K2PdH4 in P4/mmm by r2SCANh -> net magnetization 0.00 μ_B/atom
B4 N3 Sc2 Ti3 in P-3m1 by GGA-PBE -> crystallographic density D_x 4.58 g/cm³, cohesion energy 6.84 eV/atom, total DOS at the Fermi energy 0.14 per eV per atom
PbSO4 in I41/a by HSE -> computed electronic band gap 5.49 eV
chloryl fluoride in Cm by r2SCAN+rVV10 -> cell volume per atom 15.9 Å^3/atom
dibasic lead sulfate (Pb3O2(SO4)) in P2_1/m by a Pourbaix diagram (r2SCAN+rVV10, with tabulated energies of ions and oxides) -> worst-case fractional loss of atoms other than oxygen and hydrogen by dissolution or gas release in the window pH 5 to 9, 0.6 to 1 V 100 %, volume of O-bearing solid decomposition products relative to the original material where it is least stable (pH 5 to 9, 0.6 to 1 V) 0.0, maximum Pourbaix decomposition energy over pH 5 to 9 and 0.6 to 1 V 0.10 eV/atom, log10 of maximum solubility in mol/kg over pH 5 to 9 and 0.6 to 1 V 0.00
N2 Tc3 in R-3m by r²SCAN -> net magnetization 0.00 μ_B/atom
lanthanum sesquicarbide in I-43d by r²SCAN -> cell volume per atom 17.2 Å^3/atom; vs measured: volume = 17.14 Å³/atom (diffraction)
Sr2VMoO6 in I4/m by r2SCAN+U -> cell volume per atom 12.2 Å^3/atom
Rb2Mn3Se4 in Ibam by r2SCAN+rVV10 -> crystallographic density D_x 4.44 g/cm³, energy relative to competing phases -74 meV/atom, cohesion energy 3.74 eV/atom
Au1 Rb2 Sn1 in Cmcm by r²SCAN -> net magnetization 0.20 μ_B/atom
Sc5NiSi2 in Ama2 by r²SCAN -> cell volume per atom 19.3 Å^3/atom
Fe7As in I4/mmm, transition: Curie by PBE disordered spins, mean field -> T_C^MFA (disordered spins) 1236 K
Ge1 La1 Ti1 in P4/nmm by r2SCAN+rVV10 -> cell volume per atom 23.5 Å^3/atom
Fe1 Li2 O3 in P2_1/c, double counting: following, kelvin: 600 by PBEsol+DMFT at 600 K -> magnetic-ion contribution to the states at the poorer edge of that gap 46 %
As4 Ca1 Co4 K1 in P4/mmm, nonmagnetic calculation by r²SCAN -> cell volume per atom 17.9 Å^3/atom
Hf2 O1 in P-3m1 by HSE -> crystallographic density D_x 13.46 g/cm³
Br2 Pt3 S2 in Immm by r2SCAN+rVV10, harmonic -> minimum optical phonon frequency at q = 0 (r2SCAN, imaginary given as negative) 20 cm⁻¹, highest Γ-point phonon frequency without LO-TO splitting (r2SCAN) 490 cm⁻¹, r2SCAN frequency of the softest cell-doubling mode (imaginary shown as negative) -4 cm⁻¹, maximum phonon frequency (r2SCAN) 490 cm⁻¹
Al2 As2 K2 O7 in P-3m1 by r²SCAN -> net magnetization 0.00 μ_B/atom
Ra2TiPoO6 in Fm-3m by r2SCAN, harmonic -> minimum optical phonon frequency at q = 0 (r2SCAN, imaginary given as negative) -190 cm⁻¹, highest Γ-point phonon frequency without LO-TO splitting (r2SCAN) 701 cm⁻¹, r2SCAN frequency of the softest cell-doubling mode (imaginary shown as negative) -189 cm⁻¹, frequency of the most unstable phonon mode from r2SCAN (negative, or 0 if all modes are stable) -190 cm⁻¹, maximum phonon frequency (r2SCAN) 701 cm⁻¹, r2SCAN octahedral tilt mode frequency (negative if imaginary) 123 cm⁻¹
As1 P1 U2 in R-3m by GGA-PBE -> crystallographic density D_x 10.60 g/cm³, energy relative to competing phases -1 meV/atom, cohesion energy 5.61 eV/atom, total DOS at the Fermi energy 1.81 per eV per atom
Co1 H7 Li2 in Imm2 by r²SCAN -> formation energy per atom -0.20 eV/atom
Co2MnGe in Fm-3m by GGA-PBE -> formation energy per atom -0.23 eV/atom; vs measured: formation enthalpy = -127 kJ/mol (give or take 0.031, at 298 K, by direct synthesis calorimetry)
vanadium(III) fluoride in Fd-3m by r2SCAN+U+rVV10 -> formation energy per atom -3.15 eV/atom; vs measured: VF3 (R-3c): formation enthalpy = -1263 kJ/mol (quoted experimental enthalpy)
Mo1 Os1 Ti1 W1 in F-43m by r²SCAN -> computed electronic band gap 0.00 eV
Li7 Rh1 in Pmna, compare: mixture by PBEsol against the same mixture -> PBEsol decomposition energy ΔE_decomp (compound minus competing-phase mixture) 33 meV/atom
Br4 Ca1 Eu4 F6 in I4mm by r²SCAN -> formation energy per atom -3.44 eV/atom
Bi1 Pd4 Sb12 in P2_1 by r²SCAN -> cell volume per atom 26.2 Å^3/atom
HgTaS2 in P-6m2 by r²SCAN -> cell volume per atom 22.6 Å^3/atom
hexagonal diiron phosphide by GGA-PBE -> G 93 GPa, E 245 GPa
Lu2 O6 Rb1 Ta1 in P2_1/m by r2SCAN+rVV10 -> crystallographic density D_x 8.89 g/cm³, energy relative to competing phases 125 meV/atom, cohesion energy 6.83 eV/atom
chromium trifluoride in Pm-3m by GGA-PBE -> largest atom-resolved magnetic moment 2.32 Bohr magnetons, spontaneous magnetization 0.00 T, E(lowest non-FM order) − E(FM) -107 meV per magnetic atom; vs measured: CrF3 (R-3c): ordered moment = 3 μB (for Cr, 4.2 K)
Rb2CrF6 in P63mc by r2SCAN+rVV10 -> formation energy per atom -3.07 eV/atom